When SrGeO3 [P-1] is calculated with r2SCAN, the volume is 16 Å³/atom. When SrGeO3 (C2/c) is measured, the volume is 15.91 Å³/atom (293 K, diffraction).
We ran r2SCAN+rVV10 on Hg2Zn2Se3S (010) [Pc] and found that its valence band maximum below the vacuum level is 5.8 eV.
When the (001) surface of BiP9 [P21/m] is calculated with r2SCAN, the surface formation energy is 0.1 J/m².
When a neutral Se-site vacancy in Mg11As4Se5 [I-4m2] is calculated with r2SCAN, the total magnetic moment difference (cell with one vacancy minus perfect cell) is 0.00 μB.
When the (12-38) surface of LiScRh4Ga2 [R-3m] is calculated with r2SCAN, the surface formation energy is 2.0 J/m².
When Sr3SiO [P63cm] (start: r²SCAN) is calculated with GW (G0W0@r2SCAN), the computed energy band gap is 1.7 eV. Measurements on Sr3SiO (Pnma) find an optical gap of 0.84 eV (from a Tauc plot for a direct gap, at room temperature, by diffuse reflectance, on a pressed powder).
We ran r2SCAN+rVV10 on MnW7Se16 [P-6m2] and found that its formation energy from the elements is -0.6 eV/atom.
We ran r2SCAN on Zr2Ni2Sn [P42/mnm] and found that its shear elastic modulus is 69 GPa and its modulus of elasticity in tension is 178 GPa.
We ran r2SCAN on PbBiInSn6Te9 [P3] and found that its volume is 33 Å³/atom.
When In2VO4(AsO4) [Amm2] is calculated with B3LYP, the volume is 14 Å³/atom.
We ran r2SCAN+rVV10 on RbSnGeSiP3 [Pnma] and found that its net magnetization is 0.0 μB per atom.
We ran HSE06 on Bi6Ti4O17 [P1] and found that its computed minimum vertical gap between the valence and conduction bands is 3.80 eV and its computed electronic band gap E_g with SOC included is 3.35 eV.
When CsRbSiTe3 [C2/m] is calculated with r2SCAN+rVV10, the net magnetization is 0.0 μB per atom.
When TiMo3C4 [R3m] is calculated with r2SCAN, the formation energy from the elements is -0.4 eV/atom.
When Ni2Sb [R-3m] is calculated with r2SCAN, the computed energy band gap is 0.0 eV.
We ran r2SCAN on Li4WO5 [P-1] and found that its self-trapping energy E_ST for electrons is 0.72 eV, its depth of the electron polaron state below the conduction band minimum is 1.80 eV and its W-centered electron polaron level depth is 1.80 eV.
We ran r2SCAN on Hf4PdAu [Cmmm] and found that its bulk modulus B is 143 GPa.
We ran r2SCAN on sillenite Bi12BO20 and found that its formation energy from the elements is -1.3 eV/atom.
We ran a learned potential, on slabs that it relaxed and DFT didn't on ScZr2As [P4_2/n] and found that its area-weighted surface energy of the Wulff shape (MLIP-relaxed slabs, no DFT relaxation) is 1.80 J/m², its surface area share of the dominant form in the equilibrium morphology (slabs relaxed by ML potential, not DFT) is 21 %, its Wulff shape flatness (MLIP-relaxed slabs, no DFT relaxation) is 1, its equilibrium crystal shape (ECS) elongation from MLFF-relaxed slabs without DFT relaxation is 1.06 and its Wulff shape sphericity (MLIP-relaxed slabs, no DFT relaxation) is 0.98.
When Y18FeMo5O36 [P-3] is calculated with r2SCAN+U, the bulk modulus B is 158 GPa.
We ran G0W0@r2SCAN (with r2SCAN's spin-orbit coupling added) on CsTl(SeH)2 [I4/m] and found that its computed E_g^dir (G0W0+SOC) is 3.08 eV and its computed difference between the direct and fundamental band gaps (G0W0+SOC) is 0.00 eV.
We ran r2SCAN+rVV10 on NaBa2PI2 (0001) [P-3m1] and found that its ionization energy (IE) calculated with a semilocal XC functional is 2.86 eV and its χ (semilocal DFT) is 1.17 eV.
When BaMnF4 [Cmc2_1] is calculated with r2SCAN+U, the computed energy band gap is 4.2 eV.
We ran r2SCAN on Er5Pd2Au [Pnma] (remark: 4f moments left out) and found that its net magnetization is 0.0 μB per atom.